{"compound": "ZrCu2Zn", "space_group": "No. 225", "observed": "volume 14.75 Å³/atom (diffraction)", "method": "r²SCAN+rVV10", "volume [Å3/atom]": 14.5}
{"compound": "Al2AsP", "space_group": "No. 115", "method": "PET-OMAD-S (machine-learned potential)", "volume [Å3/atom]": 21.6}
{"compound": "cubic SrF2", "system": "biaxial ε_∥ = -0.75%, (110) plane", "observed": "unstrained SrF2 (Fm-3m): volume 16.26 Å³/atom (diffraction)", "method": "GGA-PBEsol", "volume [Å3/atom]": 15.9}
{"compound": "wurtzite BeO", "space_group": "No. 186", "system": "biaxial ε_∥ = -0.5%, (0001) plane", "observed": "unstrained BeO (P63mc): volume 6.90 Å³/atom (diffraction)", "method": "GGA-PBEsol", "volume [Å3/atom]": 6.8}
{"compound": "SrAgP", "space_group": "No. 194", "observed": "volume 23.09 Å³/atom (diffraction)", "method": "GGA-PBEsol", "volume [Å3/atom]": 22.5}
{"compound": "ScAuGe", "space_group": "No. 186", "observed": "volume 18.34 Å³/atom (diffraction)", "method": "r²SCAN", "volume [Å3/atom]": 18.7}
{"compound": "cubic LaH2", "observed": "volume 15.00 Å³/atom (diffraction)", "method": "PBE+D3(BJ)", "volume [Å3/atom]": 14.6}
{"compound": "MoCo2Ag", "space_group": "No. 123", "method": "GGA-PBE", "volume [Å3/atom]": 13.4}
{"compound": "rock-salt TaC", "space_group": "No. 225", "system": "biaxial ε_∥ = -0.5%, (001) plane", "observed": "unstrained TaC (Fm-3m): volume 11.04 Å³/atom (diffraction)", "method": "r²SCAN", "volume [Å3/atom]": 11.0}
{"compound": "zinc-blende InAs", "space_group": "F-43m", "observed": "volume 27.79 Å³/atom (diffraction)", "method": "GGA-PBEsol", "volume [Å3/atom]": 28.3}
{"compound": "LiAg", "space_group": "No. 129", "system": "m/n superlattice, m = 4, n = 4", "observed": "LiAg (Pm-3m): volume 15.90 Å³/atom (diffraction)", "method": "GGA-PBE", "volume [Å3/atom]": 18.2}
{"compound": "ZnCdTe2", "space_group": "No. 115", "method": "GGA-PBEsol", "volume [Å3/atom]": 31.0}
{"compound": "rock-salt ZrN", "space_group": "Fm-3m", "system": "at 7.5 GPa", "observed": "ZrN (Fm-3m) at ambient pressure: volume 11.99 Å³/atom (diffraction)", "method": "RPBE", "volume [Å3/atom]": 12.0}
{"compound": "TiMoN2", "space_group": "No. 187", "method": "LDA", "volume [Å3/atom]": 9.5}
{"compound": "TiHfC2", "space_group": "No. 123", "method": "GGA-PBEsol", "volume [Å3/atom]": 11.1}
{"compound": "KLiSe", "space_group": "No. 129", "observed": "volume 24.62 Å³/atom (diffraction)", "method": "GGA-PBEsol", "volume [Å3/atom]": 23.8}
{"compound": "In2AlN3", "space_group": "No. 119", "method": "GGA-PBEsol", "volume [Å3/atom]": 13.6}
{"compound": "ScAlN2", "space_group": "R-3m", "system": "-0.8% biaxial strain in the (0001) plane", "method": "LDA", "volume [Å3/atom]": 9.4}
{"compound": "D022 TaAl3", "observed": "volume 15.75 Å³/atom (293 K, diffraction)", "method": "PET-OMAD-S (machine-learned potential)", "volume [Å3/atom]": 15.6}
{"compound": "chalcopyrite CuGaSe2", "observed": "volume 21.76 Å³/atom (293 K, diffraction)", "method": "GGA-PBEsol", "volume [Å3/atom]": 21.5}
{"compound": "AuCu3-type YSn3", "space_group": "Pm-3m", "method": "r²SCAN", "volume [Å3/atom]": 25.9}
{"compound": "SrAlGeH", "space_group": "P3m1", "method": "PET-OMAD-S (machine-learned potential)", "volume [Å3/atom]": 18.7}
{"compound": "β-Li3Sb", "system": "under uniaxial strain of +1% in the [111] direction", "observed": "unstrained Li3Sb (Fm-3m): volume 17.64 Å³/atom (diffraction)", "method": "LDA", "volume [Å3/atom]": 16.5}
{"compound": "AgPb3", "space_group": "No. 221", "method": "TPSS", "volume [Å3/atom]": 27.2}
{"compound": "tetragonal BaCu2S2", "system": "biaxial ε_∥ = +2%, (001) plane", "observed": "unstrained BaCu2S2 (Pnma): volume 19.67 Å³/atom (diffraction)", "method": "PET-OMat-S+D3(BJ) (machine-learned potential)", "volume [Å3/atom]": 18.8}
{"compound": "SiC", "space_group": "No. 156", "system": "at p = 5 GPa", "observed": "SiC (R3m) at ambient pressure: volume 10.35 Å³/atom (diffraction)", "method": "GFN1-xTB (tight binding)", "volume [Å3/atom]": 11.0}
{"compound": "hcp Sc", "space_group": "P63/mmc", "system": "at 4 GPa", "observed": "Sc (P63/mmc) at ambient pressure: volume 24.81 Å³/atom (diffraction)", "method": "GGA-PBE", "volume [Å3/atom]": 23.1}
{"compound": "BaCd", "space_group": "No. 221", "method": "GGA-PBE", "volume [Å3/atom]": 40.0}
{"compound": "Cs2AgInCl6 double perovskite", "space_group": "No. 225", "observed": "volume 28.68 Å³/atom (213 K, diffraction)", "method": "MACE-MPA-0 (machine-learned potential)", "volume [Å3/atom]": 30.6}
{"compound": "cubic BAs", "observed": "volume 13.63 Å³/atom (diffraction)", "method": "GGA-PBEsol", "volume [Å3/atom]": 13.7}
{"compound": "anatase (TiO2)", "observed": "volume 11.17 Å³/atom (diffraction)", "method": "GGA-PBE", "volume [Å3/atom]": 11.7}
{"compound": "Ga4As3Sb", "space_group": "No. 156", "method": "GGA-PBEsol", "volume [Å3/atom]": 24.1}